Simulation summary

orthorhombic Hg1 Mg2 [Pnma, orthorhombic]
functional: r2SCAN+rVV10
magnetic moment: 0.00 μ_B/atom

rhombohedral In2 Te6 Zn3 [R3, rhombohedral]
functional: DFT-r2SCAN
shear modulus of elasticity: 19 GPa
Young's modulus of elasticity: 48 GPa

Sc3InSe6 [R3]
functional: TASK
calculated energy band gap: 1.69 eV

tetragonal Bi1 O4 Sc1 [I41md, tetragonal]
functional: DFT-HSE06
magnetic moment: 0.00 μ_B/atom

monoclinic H1 O3 Sb1 [P21/c, monoclinic]
functional: DFT-HSE06
calculated energy band gap: 3.91 eV

Zn2GeSiP4 [I-4]
functional: DFT-r2SCAN
ρ_calc: 3.80 g/cm3
energy above the convex hull of competing phases: 0 meV per atom
atomisation energy per atom: 3.48 eV per atom

hexagonal Al4 Ru2 Th3 [P-62m, hexagonal], spin-orbit: if heavy
functional: the Boltzmann equation for a metal (on r2SCAN's electron-phonon coupling, with PBEsol's spin-orbit correction)
phonon-limited electrical resistivity at 300 K: 68.62 micro-ohm cm
phonon-limited resistivity at 300 K along the most conductive direction (r2SCAN, with any spin-orbit correction): 42.92 micro-ohm cm
resistivity anisotropy ρ_max/ρ_min (r2SCAN, with any spin-orbit correction): 2.28
electronic mean free path ℓ at T = 300 K from r²SCAN, with any spin–orbit coupling correction included: 3.5 nm
electron Drude lifetime τ_D at T = 300 K from r2SCAN, with spin–orbit correction if any: 7.8 fs
r2SCAN resistivity of a square wire of width 8 nm at 300 K, including any spin-orbit correction: 55.4 micro-ohm cm

orthorhombic Ba1 In4 Ir1 (101) [Pmma, orthorhombic]
functional: DFT-r2SCAN
electron work function: 3.32 eV

tetragonal Mn2 O4 Ti1 [P4322, tetragonal]
functional: r2SCAN+U, at 300 K with vibrations
atomic volume at 300 K with phonon contributions (r2SCAN+U): 11.79 Å^3/atom
experiment: volume 11.64 Å³/atom (diffraction)

monoclinic Al1 Rb6 Sb3 [P21/m, monoclinic], temperature: 300, carriers: electrons, doping: 19
functional: DFT-r2SCAN
μ_e (AMSET, 300 K, second-best axis): 68 cm2/V·s
fraction of electron scattering due to polar phonons in the pure crystal at 300 K: 99 %
Fröhlich scattering rate for electrons in the pristine material at 300 K: 113.4 per ps
electron mobility at n = 10¹⁹ cm⁻³ and 300 K (AMSET): 141 cm2/V·s
n-type electrical conductivity from AMSET at a carrier density of 10¹⁹ cm⁻³ and T = 300 K: 226 S/cm
(S²σ)_max along the best-performing axis (n-type, T = 300 K, AMSET): 6.3 μW/(cm K²)

L10 FePt [P4/mmm]
functional: r2SCAN, from the optical spectrum
intraband plasma energy ħω_p: 6.93 eV

tetragonal Nb4 Ni5 Sn5 [I-4, tetragonal]
functional: DFT-r2SCAN
shear modulus of elasticity: 71 GPa
Young's modulus of elasticity: 182 GPa

trigonal Sb2 Se1 [P-3m1, trigonal]
functional: r2SCAN+rVV10
cell volume per atom: 29.1 Å^3/atom

hexagonal Ag1 Ge1 Sr1 [P-6m2, hexagonal]
functional: DFT-r2SCAN
calculated energy band gap: 0.00 eV

LaGaSe2 [R-3m]
functional: DFT-HSE06
calculated E_g^dir: 2.24 eV
ρ_calc: 5.12 g/cm3
energy above the convex hull of competing phases: 157 meV per atom

calcite CaCO3 [R-3c, rhombohedral]
functional: DFT-r2SCAN
remark: without LO-TO splitting
maximum zone-center phonon frequency (no LO-TO splitting): 1443 cm-1
experiment: CaCO3 (calcite, R-3c): highest zone-centre phonon 1440 cm⁻¹ (powder, film, micro-Raman)